Task: estimate the r2SCAN+U result for Cu3MgAs4O14 in P1 (remark: the magnetic order is undecided).
Answer: magnetic moment 0.0 μB/atom

Task: estimate the r2SCAN+rVV10 result for a KSbS2(021) slab in P21/c, No. 14.
Answer: surface energy 0.3 J/m2

Q: What does r2SCAN+U give for SrCoRuO5 in P21/c, No. 14 (temperature: 300)?
A: The share of the heat-carrying phonons' scattering that is by four-phonon collisions at 300 K by the Boltzmann equation in r2SCAN+U is 3.4 % and the free path beyond which half of the heat is carried at 300 K by the Boltzmann equation in r2SCAN+U is 30.7 nm.

Q: What does r²SCAN give for YTaB4 in Pbam, No. 55?
A: The ratio of the second-greatest to the greatest of the three principal plasma energies is 0.71, the share of sunlight that a flat surface absorbs is 52 %, the transmittance of daylight through a film 10 nm thick is 27 %, the plasmonic quality −ε1/ε2 at 633 nm is 0.00, the reflectance at 633 nm is 45 % and the contrast of the reflectance between polarisations at 633 nm is 1 points.

Q: What does Boltzmann equation in r2SCAN+rVV10 give for Sc2TeS2 in P-3m1, No. 164?
A: The share of the lattice thermal conductivity that is tunnelling between modes at 300 K by the Boltzmann equation in r2SCAN is 9.00 %, the ratio of the best direction's lattice thermal conductivity to the worst's at 300 K by the Boltzmann equation in r2SCAN is 1.28, the lattice thermal conductivity in its worst direction at 300 K by the Boltzmann equation in r2SCAN is 1.75 W/(m K), the mean width of the phonons, as a share of their frequency, at 300 K by the Boltzmann equation in r2SCAN is 4.80 % and the mean lattice thermal conductivity in r2SCAN with dispersion forces at 300 K is 1.91 W/(m K).

Task: estimate the r²SCAN result for GeO2 in I-43m, No. 217.
Answer: static dielectric constant 4
In experiments on GeO2 (P42/mnm), the static permittivity is 14.5 (single crystal, in the basal plane, infrared reflectance).

Q: What does Boltzmann equation in r2SCAN give for Ba3Co2O9 in R-3c, No. 167?
A: The share of the lattice thermal conductivity that is tunnelling between modes at 300 K by the Boltzmann equation in r2SCAN is 7.97 % and the mean width of the phonons, as a share of their frequency, at 300 K by the Boltzmann equation in r2SCAN is 2.23 %.

Q: What does HSE give for HgGe(PO4)2 in C2/m?
A: The formation energy is -1.9 eV/atom.

Task: estimate the r²SCAN result for a Th3In2C(210) slab in P4132, No. 213.
Answer: surface energy 1.1 J/m2

Task: estimate the r²SCAN result for Ba4TiO6 in R-3c, No. 167.
Answer: shear modulus 42 GPa and Young's modulus 108 GPa

Q: What does r2SCAN+U give for a LiNbO3-type ZnTiO3(10-14) slab?
A: The surface energy is 1.3 J/m2.

Task: estimate the HSE06, on the structure from r2SCAN+U, of the electrons alone, at long wavelengths result for CaVO2 in R-3m, No. 166.
Answer: birefringence 0.054 and refractive index 2.108